How well do first-principles methods describe YRu2Zn20 (Fd-3m)?

Band gap: calculated: DFT (r2SCAN) 0.00 eV | measured: 0 eV (a metal, no gap)